Simulation summary

- ordered Sn0.5Ge0.125Si0.375 (space group R3m), (0001) biaxial strain, ε∥ = +1%: DFT-LDA density of states within about 0.4 eV of the Fermi level 0.183 states/eV per atom
- Hf5CN4 (space group R-3m), neutral Hf vacancy (site 3 of 3), simulation box of 30 atoms: DFT-LDA density of states within about 0.4 eV of the Fermi level 0.235 states/eV per atom
- Al5Zn3 (space group P2/m), Sn-for-Zn substitution (next to 8 Al and 4 Zn), 1 in every 12 substituted: DFT-LDA (remark: doubtful: the k-mesh, or the interpolation on it, may be too coarse) density of states within about 0.4 eV of the Fermi level 0.338 states/eV per atom
- AlCrMoC (space group P6_3mc): DFT (PBEsol) density of states within about 0.4 eV of the Fermi level 0.749 states/eV per atom
- Cr2W2CN (space group P4mm): DFT (PBE) density of states within about 0.4 eV of the Fermi level 0.470 states/eV per atom
- ReMo3 (space group P4/mmm), Ta-for-Mo substitution (next to 8 Mo), dopant: Ta, 8.33%: DFT (PBEsol) density of states within about 0.4 eV of the Fermi level 0.774 states/eV per atom
- CdZn11 (space group Pmm2), neutral Zn vacancy (site 4 of 7), 24-atom cell: DFT (PBE) (remark: doubtful) density of states within about 0.4 eV of the Fermi level 0.301 states/eV per atom
- Al4Ti8CN3 (space group P-3m1), Ga-for-Al substitution (site 1 of 2), dopant: Ga, 25%: DFT (PBEsol) density of states within about 0.4 eV of the Fermi level 0.433 states/eV per atom
- Si5C3Ge2 (space group R3m), B substituting for C (site 3 of 3), 8.33% B: vdW-DF2 density of states within about 0.4 eV of the Fermi level 0.196 states/eV per atom
- niobium(II) oxide (space group Pm-3m), neutral H interstitial defect, simulation box of 24 atoms: DFT (PBEsol) density of states within about 0.4 eV of the Fermi level 0.371 states/eV per atom
- BaSr (space group Pm-3m): DFT (PBEsol) density of states within about 0.4 eV of the Fermi level 1.447 states/eV per atom, shear modulus (Hill average) 6.06 GPa, Young's modulus (Hill average) 15.29 GPa, energy of mixing from Sr and Ba in the Im-3m structure 0.821 meV/atom, Poisson's ratio (Hill average) 0.262, longitudinal speed of sound in a polycrystal 2.352 km/s
- Ti2CGe MAX phase, Sc-for-Ti substitution, 1 in every 16 substituted: vdW-DF-C09 density of states within about 0.4 eV of the Fermi level 0.413 states/eV per atom
- NiPd2Pt5Si8 (space group Pm): DFT (PBE) density of states within about 0.4 eV of the Fermi level 0.281 states/eV per atom
- Co2FeMn (space group P4/mmm): r2SCAN meta-GGA density of states within about 0.4 eV of the Fermi level 0.364 states/eV per atom, spin polarisation near the Fermi level 35.54 %, largest spin moment on one atom 3.145 μB
- NbSi5C6 (space group P3m1), B substituting for C (site 3 of 6), 16.7% B: DFT-LDA density of states within about 0.4 eV of the Fermi level 0.092 states/eV per atom
- NbNi3 (space group Pmmn): r2SCAN meta-GGA density of states within about 0.4 eV of the Fermi level 0.621 states/eV per atom
- WHfO5 (space group Pm), N-for-O substitution (site 2 of 5), dopant: N, 10%: PW91 (remark: doubtful) density of states within about 0.4 eV of the Fermi level 0.332 states/eV per atom
- Fe2Mn2NbTi (space group Cmc2_1): DFT-LDA density of states within about 0.4 eV of the Fermi level 1.396 states/eV per atom, energy of mixing from TiNbFe4 and TiNbMn4 in the P63mc structure -0.371 meV/atom
- hexagonal Mn5Si3 (space group P6_3/mcm): DFT (PBE) density of states within about 0.4 eV of the Fermi level 0.925 states/eV per atom, spin polarisation near the Fermi level -0.11 %, largest spin moment on one atom 2.758 μB [observed: ordered moment 2.3 μB (for Mn, the largest of the sites' moments)]
- V2ScN2Br (space group P-6m2), Se-for-Br substitution, 1 in every 4 substituted: DFT-LDA density of states within about 0.4 eV of the Fermi level 0.726 states/eV per atom, net spin moment of the cell 0.000 μB, largest spin moment on one atom 0.000 μB
- PbSi5GeC5 (space group Cm): r2SCAN meta-GGA density of states within about 0.4 eV of the Fermi level 0.086 states/eV per atom, energy of mixing from PbSi5Ge6 and PbSi5C6 in the Cm structure 290.6 meV/atom
- TiMgCs2Br6 (space group P-3m1): DFT (PBE) (remark: doubtful) density of states within about 0.4 eV of the Fermi level 0.348 states/eV per atom, spin polarisation near the Fermi level 100 %
- VAlC2 (space group P3m1): r2SCAN+rVV10 density of states within about 0.4 eV of the Fermi level 0.206 states/eV per atom
- SnVTe4 (space group P2/m): DFT-LDA density of states within about 0.4 eV of the Fermi level 0.811 states/eV per atom, largest spin moment on one atom 0.000 μB
- A15 PtMo3, neutral Mo vacancy, simulation box of 32 atoms: SCAN density of states within about 0.4 eV of the Fermi level 0.935 states/eV per atom
- Ru2Co2Pt3Ge2Si2 (space group P3m1): optB86b-vdW density of states within about 0.4 eV of the Fermi level 0.767 states/eV per atom, spin polarisation near the Fermi level -24.84 %, largest spin moment on one atom 1.329 μB
- SnSi2Ge3 (space group P3m1): LAK density of states within about 0.4 eV of the Fermi level 0.033 states/eV per atom
- NiFeBa4O8 (space group Pc): DFT (PBE) density of states within about 0.4 eV of the Fermi level 0.335 states/eV per atom, spin polarisation near the Fermi level 51.80 %, largest spin moment on one atom 2.440 μB
- SnWS4 (space group Pmma): r2SCAN meta-GGA density of states within about 0.4 eV of the Fermi level 0.288 states/eV per atom
- Ti8C5 (space group R-3m): DFT-LDA (remark: doubtful: the average over energy may be far from the value at the Fermi level itself, and can even change the other way) density of states within about 0.4 eV of the Fermi level 0.517 states/eV per atom
- TiAs (space group P63/mmc), (11-20) surface, 3.6 Å film: r2SCAN meta-GGA density of states within about 0.4 eV of the Fermi level 0.608 states/eV per atom
- TaCuS2 (space group P63mc): DFT (PBE) density of states within about 0.4 eV of the Fermi level 0.050 states/eV per atom